DFT results

kesterite Cu2ZnGeS4 (I-4), on the r2SCAN structure by DD-r²SCANH with spin-orbit coupling -> calculated smallest direct band-gap energy Eg,dir 1.86 eV; vs experiment: band gap 2.07 eV (300 K, optical transmission)
cobalt(II) bromide (P3̄m1, No. 164) by B3LYP (remark: it relaxed far from the starting structure) -> E_f -0.91 eV/atom; vs experiment: formation enthalpy -55 kcal/mol (298 K)
C14 Laves phase NbFe₂ by r²SCAN+rVV10 -> E_f -0.03 eV/atom; vs experiment: formation enthalpy -61.505 kJ/mol (298 K)
indium(I) bromide (Cmcm, No. 63) by GGA-PBE -> atomic volume 34.2 Å^3/atom; vs experiment: volume 32.67 Å³/atom (diffraction)
1T-titanium diselenide by rVV10 -> bulk modulus B0 39 GPa
PbCuAsS3 (Pmn21) by vdW-DF3-opt2 -> E_f -0.35 eV/atom
vysotskite (palladium sulfide) by revPBE+D3 -> E_f -0.40 eV/atom; vs experiment: formation enthalpy -75 kJ/mol, or -0.389 eV/atom
AuTeI (P2₁/c, No. 14) by r2SCAN meta-GGA -> cell parameter a 7.676 Å, unit cell dimension b 7.826 Å, lattice parameter c 7.300 Å, β angle 105.89 deg; vs experiment: a = 7.313, b = 7.624, c = 7.255 Å (crystal structure determination, on the paper's own axes)